Simulation summary

* Mg3ZnS4 in P4/mmm, (110) surface, 7.6 Å film: DFT (LDA) theoretical band gap 1.2 eV
* ordered AlAs0.5Sb0.5 in R3m: optB88-vdW theoretical band gap 0.5 eV
* SbAsI6 in R3: PBE0@PBE theoretical band gap 3.3 eV
* r-BN in R3m, freestanding sheet, 2-layer-thick film: hybrid DFT (HSE06) theoretical band gap 5.7 eV [lab value: BN (R3m): optical gap 6.15 eV (film, 1 layer, 4 K, deep-UV reflectance contrast)]
* ordered ZnSe0.5Te0.5 in R3m, (11-20)-oriented surface, 6.2 Å thick: hybrid DFT (HSE06) theoretical band gap 2.6 eV [lab value: bulk ZnSe0.5Te0.5 (alloy, F-43m): band gap 2.12 eV]
* BiSbSeTe2 in C2/m, freestanding sheet, 1L: HSE06@PBE theoretical band gap 1.2 eV
* β-Si3N4 in P63/m, (0001) surface, 7.3 Å film: hybrid DFT (HSE06) theoretical band gap 3.2 eV [lab value: bulk Si3N4 (amorphous): band gap 5.0 eV (298 K)]
* wurtzite CdTe in P6_3mc: SCAN theoretical band gap 1.1 eV [lab value: CdTe (wurtzite, P63mc): band gap 1.53 eV (nanostructure, micro-photoluminescence)]
* IrCoGeSi in P2_1, (1 0 0)-oriented surface, 4.6 Å thick: DFT (r2SCAN) (remark: doubtful: the gap is so narrow that the bands may be crossed or inverted) theoretical band gap 0.0 eV
* chalcopyrite CdGeP2 in I-42d: GLLB-SC theoretical band gap 1.6 eV [lab value: band gap 1.72 eV (chalcopyrite)]
* stishovite (SiO2), (0 0 1)-oriented surface, 5.4 Å thick: HSE06@PBE theoretical band gap 6.3 eV [lab value: bulk SiO2 (P42/mnm): optical gap 8.75 eV (single crystal, 290 K, optical absorption threshold)]
* α-LiGaO2 in R-3m: DFT-PBE theoretical band gap 4.0 eV [lab value: LiGaO2 (Pna21): band gap 5.2 eV]